First-principles data

Experiment gives Sn (I41/amd) a volume of 27.06 Å³/atom (298 K, diffraction). Calculations on hcp Sn in P6_3/mmc with DFT-r2SCAN yield a mean atomic volume of 27 A^3/atom.
Calculations on a tetragonal CuNpOP(100) slab in P4/nmm (3.7 Å thick film) with r2SCAN+SOC (remark: doubtful: it includes the strain energy of another functional's geometry) yield a specific surface energy of 0.9 J/m².
Calculations on a tetragonal AgMoPt2(110) slab in P4/mmm (3.9 Å thick film) with HISS+SOC (remark: doubtful) yield a near-Fermi-level density of states (DOS, window half-width ≈ 0.2 eV) of 0.612 states/eV per atom.
With DFT-r2SCAN, we obtain for W substituting for Cr in beta-Cr2N in P-31m (1 in 18) a substitutional energy of 0.4 eV.
Calculations on rhombohedral S2Sb2Te in R-3m with LDA (VWN) yield a harmonic mean of the directional hole effective masses of 0.573 m₀.
Calculations on Hf_i[0] in tetragonal AuCo2Hf5 in I4/mcm (relative to the pure elements, supercell of 32 atoms) with DFT (LDA) (remark: doubtful: it includes the strain energy of another functional's geometry) yield a formation energy of 1.0 eV.
With PBEsol+U, we obtain for Zn_Li in orthorhombic LiO5PV (substituted fraction x = 1/4) a total magnetization of the cell of 5 μ_B and a maximum local spin moment of 1.399 μ_B.
Calculations on monoclinic SnY6Zn5 in C2/m with DFT-r2SCAN yield a near-Fermi-level density of states (DOS, window half-width ≈ 0.4 eV) of 0.658 states/eV per atom.
Calculations on a neutral V vacancy (site 1 of 2) in V2W in P63/mmc (36-atom cell, V-rich) with r2SCAN+D3(BJ) yield a formation energy of 2.3 eV.
Calculations on an orthorhombic CaNi2O5(100) slab in Pmmn (5.4 Å thick film) with DFT-r2SCAN yield an electron affinity of 4.2 eV.
Calculations on a monoclinic AlIn4P4Sb(11-20) slab in Cm (8.4 Å thick film) with r2SCAN+D3(BJ) (remark: doubtful: it includes the strain energy of another functional's geometry) yield a specific surface energy of 0.7 J/m².
With DFT-PBEsol, we obtain for a neutral Cs vacancy in CsZn2BO3Cl2 in R32 (36-atom cell, from the pure elements) a formation energy of 5.3 eV.
Calculations on tetragonal Pd6TaZn in P4/mmm with DFT-HSE06 yield a near-Fermi-level density of states (DOS, window half-width ≈ 0.4 eV) of 0.282 states/eV per atom.
Calculations on Zn_Au in tetragonal AuMoV2 in P4/mmm (substituted fraction x = 1/8) with DFT-r2SCAN yield a near-Fermi-level density of states (DOS, window half-width ≈ 0.4 eV) of 1.010 states/eV per atom.
With HISS, we obtain for a tetragonal CaLa4Te5(100) slab in I4/mmm (9.0 Å thick film) a near-Fermi-level density of states (DOS, window half-width ≈ 0.2 eV) of 0.509 states/eV per atom.
Calculations on Re_P in chalcopyrite-type CuN2P (substituted fraction x = 1/10) with BEEF-vdW (remark: doubtful: it includes the strain energy of another functional's geometry) yield a substitutional energy of 2.6 eV.